DFT results

PBE gives orthorhombic SrHg2Si2 (Imm2) (+2.4% (001) biaxial strain) a DOS within ~0.2 eV of EF of 0.342 states/eV per atom, a total energy per atom referenced to zero strain of 6.840 meV per atom and an average in-plane stress (tensile positive) of 1.799 GPa.
PBE gives GaAlN2 (P2/m) (remark: doubtful: it includes the strain energy of another functional's geometry) an E_form of -0.73 eV per atom.
r2SCAN predicts that trigonal GaAl5P3As3 (P3m1) (-1% (0001) biaxial strain) has a frequency of the lowest Γ-point optical mode (negative values denote imaginary frequencies) of 51.63 cm⁻¹, a ⟨ε∞⟩ of 8.104, a zero-frequency electronic refractive index (directional average) of 2.847 and a ne − no of 0.018.
BLYP predicts that orthorhombic PdNi3 (Pmmm) has a net magnetization of 0.54 μB per atom. In experiments on Ni0.75Pd0.25 (alloy, Fm-3m), the saturation moment per atom is 0.59 μB.